Computed values

crystal	space group	case	theory	remark	highest Γ-point phonon frequency [cm-1]	lab value
BaSrHf3S8	Cm	-	HSE	without LO-TO splitting	357	-
Mg₃SnSe₄	I4̄2m	-	r²SCAN	without LO-TO splitting	284	-
CaHgZnS₃	P3m1	-	GGA-PBEsol	without LO-TO splitting	335	-
fluorite-type platinum dialuminide	-	-1.2% strain applied along the [111] axis	HSE	without LO-TO splitting	300	-
alpha-rhombohedral boron	-	-0.75% strain applied along the [112̄0] axis	GGA-PBEsol	without LO-TO splitting	1186	-
CaAg₂	Imma	+3% equibiaxial strain in (010), other strain components zero	MACE-MPA-0 (machine-learned potential)	without LO-TO splitting	163	-
AlB₅P₅As	Pm	[010] axis strained by +2%, remaining dimensions unchanged	r²SCAN	without LO-TO splitting	757	-
Ti₂ZnN MAX phase	-	(0001) in-plane biaxial strain of +2%	LDA	without LO-TO splitting	630	-
MgSrF₂	R3̄m	-	LDA	without LO-TO splitting	324	-
HRhS2	Pmn21	-2% biaxial strain in the (010) plane	BEEF-vdW	without LO-TO splitting	2583	-
Pb4SnSTe4	R3m	-	PET-OMAD-S (machine-learned potential)	without LO-TO splitting	186	-
CoNi2Ga3	P4/mmm	at 6 GPa	HSE	without LO-TO splitting	252	-
YPd	Cmcm	-	HSE	without LO-TO splitting	168	-
Ni₂AuIn	P4/mmm	-	r²SCAN	without LO-TO splitting	222	-
Zr₂TiAu	P4/mmm	-	GGA-PBEsol	without LO-TO splitting	244	-
Zr₆AlO	R3̄	-	MACE-MPA-0 (machine-learned potential)	without LO-TO splitting	385	-
GeSi₅C₆	R3	-	GGA-PBEsol	without LO-TO splitting	834	-
NbIn₃	I4/mmm	-	GGA-PBEsol	without LO-TO splitting	182	-
NiAl	P213	-	r²SCAN	without LO-TO splitting	402	-
AgIn₃As₂Te₂	P4̄m2	-	LDA	without LO-TO splitting	212	-
RhPtAl₂	Cmmm	-	MACE-MPA-0 (machine-learned potential)	without LO-TO splitting	296	-
CaAl₂Bi₂	R3̄m	-	GGA-PBEsol	without LO-TO splitting	388	-
AcZn2PN4	I-42m	+0.75% biaxial strain in the (100) plane	GGA-PBEsol	without LO-TO splitting	836	-
TiIrAl	P6̄2m	-	GGA-PBEsol	without LO-TO splitting	406	-
Al2RuCu	Fm-3m	on the lattice of Ti2RuCu	LDA	without LO-TO splitting	291	-
HfSi₂C₃	P3m1	-	MACE-MPA-0 (machine-learned potential)	without LO-TO splitting	737	-
Ge₂SSe	I4̄2d	-	r²SCAN	without LO-TO splitting	196	-
fluorite-type strontium chloride	-	-0.8% strain applied along the [110] axis	PBEsol+D3(BJ)	without LO-TO splitting	193	-
ε-indium monoselenide	P6̄m2	sheared by +3.38% between the [11̄00] and [0001] axes	r2SCAN+D3(BJ)	without LO-TO splitting	229	unstrained InSe (P-6m2): highest zone-centre phonon 226 cm⁻¹ (Raman scattering)
Pb₂Cd₂S₃Te	Cm	+1.6% strain applied along the [010] axis	r²SCAN	doubtful: this method may have relaxed the cell to another structure than the given one; without LO-TO splitting	231	-
BeZnHgTe₃	Cc	-	r²SCAN	without LO-TO splitting	438	-
Hg₆S₃SeTe₂	P3m1	-	PET-OMAD-S (machine-learned potential)	without LO-TO splitting	274	-